Calculated properties

When trigonal Nb<sub>2</sub>WMoS<sub>8</sub> (P3m1, #156) ((0001)-plane biaxial strain: +3%, cell clamped out of plane) is calculated with PBE+D3(BJ), the computed electronic band gap is 0.00 eV.
We ran HSE06 on orthorhombic AgCuO (Cmme, #67) (uniaxially strained by +1.2% along [001]) (remark: doubtful: the step to a band edge, which was taken from another method's bands, may not hold here) and found that its computed electronic band gap is 1.51 eV.
When hexagonal TiMoS<sub>4</sub> (P-6m2, #187) is calculated with LDA, the computed electronic band gap is 0.00 eV.
We ran HSE06 on orthorhombic GaBNP (Pmm2, #25) (constrained to the AlBNP lattice) and found that its computed electronic band gap is 0.74 eV.
We ran r2SCAN on trigonal ordered In<sub>0.5</sub>Ga<sub>0.5</sub>S (P-3m1, #164) and found that its computed electronic band gap is 1.33 eV.
In experiments on Nb (phase not stated), the band gap is 0 eV (a metal, no gap). We ran revPBE on Nb (Fm-3m) and found that its computed electronic band gap is 0.00 eV.
When half-Heusler ZrCoBi (uniaxially strained by -1.5% along [110]) is calculated with GW (G₀W₀@PBE), the computed electronic band gap is 1.17 eV.
When hexagonal InNbS<sub>4</sub> (P-6m2, #187) (uniaxially strained by +1% along [11-20]) is calculated with optB86b-vdW, the computed electronic band gap is 0.00 eV.
When trigonal In<sub>2</sub>AlAs<sub>3</sub> (P3m1, #156) (uniaxially strained by -3.6% along [11-20]) is calculated with B3LYP, the computed electronic band gap is 1.12 eV.
We ran HSE06 on MoSeTe (P-6m2) and found that its computed electronic band gap is 1.01 eV.
We ran PW91 on hexagonal HfTaNi<sub>6</sub> (P-6m2, #187) ((11-20) in-plane biaxial strain of +1%) and found that its computed electronic band gap is 0.00 eV.
We ran HSE06 on cubic ZrCoP (F-43m, #216) and found that its computed electronic band gap is 1.97 eV.
When trigonal Ge<sub>2</sub>BiGaTe<sub>5</sub> (P3m1, #156) (P3m1 ordering, 20% unlike pairs) is calculated with HSE06 (remark: doubtful: the step to a band edge, which was taken from another method's bands, may not hold here), the computed electronic band gap is 0.00 eV.
Measurements on unstrained FeSe2 (Pnnm) find a band gap of 0.9 eV. We ran PBEsol on marcasite-type FeSe2 (Pnnm) (+2.4% uniaxial strain along [010], other dimensions held) (remark: doubtful: the k-points may have missed a band edge, or a crossing of bands) and found that its computed electronic band gap is 0.35 eV.
Experiment gives unstrained MgSiO3 (enstatite, Pbca) a band gap of 8.8 eV (300 K, normal-incidence specular reflectance). When akimotoite (MgSiO<sub>3</sub>) (R-3, #148) ((0001) in-plane biaxial strain of -1.5%) is calculated with HSE06+D3(BJ)-ATM, the computed electronic band gap is 8.37 eV.
When monoclinic InAl<sub>5</sub>P<sub>6</sub> (Cm, #8) is calculated with HSE06@PBE, the computed electronic band gap is 2.15 eV.
As measured, GaP0.5As0.5 (alloy, F-43m) has a band gap of 2.05 eV. We ran r2SCAN on Ga2PAs (P3m1) (P3m1 order with 33% unlike pairs) and found that its computed electronic band gap is 1.43 eV.
When GeSi6C7 (I-4m2) (-2% biaxial strain in the (100) plane) is calculated with GFN1-xTB (tight binding), the computed electronic band gap is 1.90 eV.
In experiments on BAs (F-43m), the band gap is 1.8 eV (approximate value). When cubic BAs is calculated with HSE06@PBE, the computed electronic band gap is 1.82 eV.
When trigonal ZrW<sub>2</sub>MoN<sub>4</sub> (P3m1, #156) (uniaxially strained by +3% along [11-20]) is calculated with LAK, the computed electronic band gap is 0.00 eV.
As measured, AlP (F-43m) has a band gap of 2.5 eV (4 K, excitonic edge of the indirect gap). We ran GW (G₀W₀@PBE) on zinc-blende AlP (F-43m, #216) and found that its computed electronic band gap is 2.36 eV.
In experiments on Al0.25Ga0.75N (alloy, amorphous), the optical gap is 4.1 eV (film, from transmission cutoff near 300 nm, UV-visible transmission). We ran GW (G₀W₀@PBE) on Ga3AlN4 (P3m1) (+1% biaxial strain in the (10-10) plane) and found that its computed electronic band gap is 3.40 eV.
We ran GW (G₀W₀@PBE) on orthorhombic Hf<sub>3</sub>SiO<sub>8</sub> (Immm, #71) and found that its computed electronic band gap is 4.36 eV.
When an isolated sheet of TiSn<sub>2</sub>S<sub>6</sub> (+2.25% in-plane biaxial strain) is calculated with HSE06, the computed electronic band gap is 1.48 eV.
When monoclinic InNbO<sub>2</sub>S<sub>2</sub> (P2<sub>1</sub>, #4) ((001)-plane biaxial strain: +1.6%, cell clamped out of plane) is calculated with HSE06@PBE, the computed electronic band gap is 2.70 eV.
Experiment gives unstrained WS2 (2H, P63/mmc) a band gap of 1.3 eV (indirect). When 2H-WS2 (P63/mmc) (-2.25% uniaxial strain along [11-20], other dimensions held) is calculated with GW (G₀W₀@PBE), the computed electronic band gap is 1.50 eV.
When hexagonal PbZnSe<sub>2</sub> (P-6m2, #187) is calculated with rev-vdW-DF2, the computed electronic band gap is 0.15 eV.
Experiment gives GaAlO3 (alloy, R-3c) a band gap of 6.45 eV (film, XPS energy-loss onset). We ran PBE0@PBE on monoclinic GaAlO<sub>3</sub> (Cm, #8) and found that its computed electronic band gap is 5.81 eV.
We ran PBE on tetragonal Sr<sub>2</sub>ZrTiO<sub>6</sub> (I4/m, #87) ((110) in-plane biaxial strain of -3%) and found that its computed electronic band gap is 2.75 eV.
We ran r2SCAN on monoclinic BaHgPb (C2/m, #12) ((001) in-plane biaxial strain of +4.5%) and found that its computed electronic band gap is 0.00 eV.
We ran GW (G₀W₀@PBEsol) on TiPtSi (F-43m) (-2.4% biaxial strain in the (001) plane) and found that its computed electronic band gap is 1.16 eV.
When rhombohedral In<sub>3</sub>GaAlAs<sub>5</sub> (R3m, #160) (constrained to the In<sub>3</sub>GaAlP<sub>5</sub> lattice) is calculated with PBE0, the computed electronic band gap is 1.81 eV.